SrBi2Nb2O9 (Cmc21) by HSE06+D3 => calculated E_gap 3.6 eV [experiment: band gap 3.43 eV (powder, UV-visible absorption edge)]
tetragonal BiOBr (P4/nmm), on the r2SCAN+rVV10 structure by evGW0 => calculated E_gap 3.7 eV [experiment: band gap 2.75 eV]
AgCd2GaS4 (Pmn21), on the r2SCAN structure by B3LYP => calculated E_gap 2.5 eV [experiment: optical gap 2.15 eV (orthorhombic, 300 K)]
CsCl-type CsI (Pm-3m), on the r2SCAN+rVV10 structure by LC-ωPBE => calculated E_gap 9.8 eV [experiment: band gap 6.3 eV (B2 (CsCl-type))]
β-gallium(II) sulfide (P6_3/mmc) by r2SCAN => calculated E_gap 2.1 eV [experiment: band gap 2.5 eV]
monoclinic Co2Na7O6 (C2/c) by PBE0 => calculated E_gap 2.7 eV
zinc-blende aluminum arsenide, on the r2SCAN structure by r2SCAN0 => calculated E_gap 3.0 eV [experiment: band gap 2.15 eV (zinc blende, 300 K, indirect)]
δ-cesium lead triiodide (Pnma), on the r2SCAN+rVV10 structure by B3LYP => calculated E_gap 3.6 eV
hexagonal Bi3TeO9B (P6_3) by B3LYP => calculated E_gap 4.5 eV
rhombohedral antimony (R-3m) by HSEsol => calculated E_gap 0.0 eV [experiment: Sb (amorphous): band gap 0.1 eV]
tetragonal InBa3S4Cl (I4/mcm) by AM05 => calculated E_gap 2.8 eV
lacunar spinel V4GaSe8 (F-43m) by r2SCANh => calculated E_gap 0.9 eV [experiment: band gap 0.17 eV (cubic lacunar spinel, single crystal, 300 K, infrared reflectivity)]
tetragonal sodium borohydride (P4_2/nmc) by HSEsol => calculated E_gap 7.4 eV
Li3N (P6/mmm), on the r2SCAN structure by G0W0@PBE => calculated E_gap 2.1 eV [experiment: band gap 2.2 eV (300 K)]
chalcopyrite copper indium telluride, on the r2SCAN+rVV10 structure by GLLB-SC => calculated E_gap 0.7 eV [experiment: band gap 0.94 eV (chalcopyrite, single crystal, 1.1e+17 carriers per cm³, 300 K, p-type, as-grown with slight In excess, optical absorption)]
cotunnite-type PbBr2 (Pnma) by HSE06 => calculated E_gap 3.5 eV [experiment: optical gap 3.93 eV (8 K, two-photon excitation spectroscopy)]